compound	space group	system	functional	remark	result	experiment
UAu2	P6/mmm, hexagonal	Pt_{Au} defect, 1/24 substitution	DFT-r2SCAN	not the ground state	mean density of states in a window of roughly ±0.4 eV centred on E_F 1.051 states/eV per atom; spin polarization near E_F 34.37 %; total spin magnetic moment of the cell 26.96 μ_B; max. atomic spin moment m_s 2.558 μ_B	-
Fe3Ni	R-3m, rhombohedral	-	DFT-PBEsol	-	mean density of states in a window of roughly ±0.4 eV centred on E_F 1.008 states/eV per atom; spin polarization near E_F -32.80 %; max. atomic spin moment m_s 2.499 μ_B	-
Ti3V2C5	C2/m, monoclinic	-	rMS-RPBEl	-	volume per atom 9.7 Å³/atom	-
rutile GeO2	P42/mnm, tetragonal	(100) facet, 6.6 Å thick layer	HSE06@PBE	-	calculated VBM–CBM gap 4.15 eV	bulk GeO2 (rutile, P42/mnm): band gap 4.6 eV (single crystal, spectroscopic ellipsometry)